Calculated properties

[DFT-PBEsol] YAuZnAl2 [I4mm] (remark: without LO-TO splitting): top zone-centre optical mode = 309 1/cm
[GFN1-xTB (tight binding)] zinc-blende boron phosphide [F-43m, #216], -2.4% uniaxial strain along [001] (remark: without LO-TO splitting): top zone-centre optical mode = 794 1/cm; vs experiment: unstrained BP (zinc blende, F-43m): highest zone-centre phonon 794 cm⁻¹ (300 K, Raman scattering)
[DFT (r2SCAN)] tetragonal Ti3NbZn2 [P4/mmm, #123] (remark: without LO-TO splitting): top zone-centre optical mode = 256 1/cm
[MACE-MPA-0 (machine-learned potential)] 4H-Ag [P63/mmc] (remark: without LO-TO splitting): top zone-centre optical mode = 146 1/cm
[PET-OMAD-S (machine-learned potential)] tetragonal BaInAl [I4/mmm, #139] (remark: without LO-TO splitting): top zone-centre optical mode = 203 1/cm
[hybrid DFT (HSE06)] orthorhombic La2TlTe [Cmcm, #63] (remark: without LO-TO splitting): top zone-centre optical mode = 147 1/cm
[r2SCAN+D4] hexagonal CuAlS2 (copper aluminum disulfide) [P63/mmc, #194] (remark: without LO-TO splitting): top zone-centre optical mode = 510 1/cm; vs experiment: CuAlS2 (I-42d): highest zone-centre phonon 446 cm⁻¹ (single crystal, 300 K, Raman scattering)
[MACE-MPA-0 (machine-learned potential)] trigonal Cd4Zn2S3Se3 [P3m1, #156] (remark: without LO-TO splitting): top zone-centre optical mode = 290 1/cm
[DFT-PBEsol] orthorhombic ZrTaW2Si2 [Fmm2, #42] (remark: without LO-TO splitting): top zone-centre optical mode = 461 1/cm
[PET-OMat-S (machine-learned potential)] trigonal Hf3TiCN3 [P3m1, #156] (remark: without LO-TO splitting): top zone-centre optical mode = 693 1/cm
[HSE12s] tetragonal ordered Hf1.5Ti0.5Pd [P4mm, #99] (remark: without LO-TO splitting): top zone-centre optical mode = 262 1/cm
[B3PW91] NaTaF6 [Fm-3m] (remark: without LO-TO splitting): top zone-centre optical mode = 704 1/cm
[DFT-PBEsol] tetragonal ordered Cs0.5Rb0.5CaAs0.5Sb0.5 [P4mm, #99] (remark: without LO-TO splitting): top zone-centre optical mode = 207 1/cm
[PET-MAD-S 1.6 (machine-learned potential)] monoclinic Sc4NbTe4 [C2/m, #12], on the lattice of Sc4SbTe4 (remark: without LO-TO splitting): top zone-centre optical mode = 241 1/cm
[hybrid DFT (HSE06)] tetragonal Sr4CdS5 [I4/mmm, #139] (remark: without LO-TO splitting): top zone-centre optical mode = 323 1/cm
[DFT (r2SCAN)] tetragonal yttrium dicarbide, -2% uniaxial strain along [110] (remark: without LO-TO splitting): top zone-centre optical mode = 1677 1/cm
[Stillinger-Weber (force field)] CdZn5S4Se2 [P3m1], +2.25% shear strain between [11-20] and [1-100] (remark: without LO-TO splitting): top zone-centre optical mode = 458 1/cm
[DFT (r2SCAN)] rhombohedral ordered Cd0.6Hg0.4S [R3m, #160], -3% uniaxial strain along [0001], other dimensions held (remark: without LO-TO splitting): top zone-centre optical mode = 303 1/cm
[DFT (r2SCAN)] anti-ReO3 copper nitride (remark: without LO-TO splitting): top zone-centre optical mode = 668 1/cm; vs experiment: Cu3N (cubic anti-ReO3, Pm-3m): highest zone-centre phonon 629.1 cm⁻¹ (film, FTIR reflectivity and transmissivity)
[DFT-PBEsol] Ga2SeSTe [Cc] (remark: without LO-TO splitting): top zone-centre optical mode = 352 1/cm
[DFT-PBEsol] Ta2WRh [Fm-3m] (remark: without LO-TO splitting): top zone-centre optical mode = 189 1/cm
[r2SCAN+rVV10] monoclinic HfWMo2Te8 [C2, #5] (remark: without LO-TO splitting): top zone-centre optical mode = 257 1/cm
[r2SCAN+D3(BJ)] titanite-type CaGe2O5 [C2/c, #15] (remark: without LO-TO splitting): top zone-centre optical mode = 885 1/cm
[HISS] NiAs-type IrSn (remark: without LO-TO splitting): top zone-centre optical mode = 179 1/cm
[DFT (r2SCAN)] ScCu2GaO4 [P-3m1], at 4 GPa (remark: without LO-TO splitting): top zone-centre optical mode = 778 1/cm
[DFT-PBEsol] SnRuGe [F-43m] (remark: without LO-TO splitting): top zone-centre optical mode = 176 1/cm
[DFT (r2SCAN)] rhombohedral AgInTe2 (silver indium telluride) [R3m, #160] (remark: without LO-TO splitting): top zone-centre optical mode = 186 1/cm; vs experiment: AgInTe2 (I-42d): highest zone-centre phonon 168 cm⁻¹ (far-infrared reflectivity)
[DFT (r2SCAN)] tetragonal SrPd2As2 [I4/mmm, #139] (remark: without LO-TO splitting): top zone-centre optical mode = 197 1/cm
[SevenNet-l3i5 (machine-learned potential)] Cu2CdSiS2Se2 [Fmm2], at 2 GPa (remark: without LO-TO splitting): top zone-centre optical mode = 457 1/cm
[PET-OMAD-S (machine-learned potential)] trigonal KHf2N3 [P-3m1, #164] (remark: without LO-TO splitting): top zone-centre optical mode = 639 1/cm
[rigid-ion Morse (force field)] MgSiO3 post-perovskite [Cmcm], +3.38% shear strain between [010] and [100] (remark: without LO-TO splitting): top zone-centre optical mode = 936 1/cm; vs experiment: unstrained MgSiO3 (R-3): highest zone-centre phonon 802 cm⁻¹ (powder, 293 K, Raman spectroscopy)
[DFT-PBEsol] monoclinic SnSe2O6 [P21/c, #14], +2.4% biaxial strain in the (100) plane, other dimensions held (remark: without LO-TO splitting): top zone-centre optical mode = 837 1/cm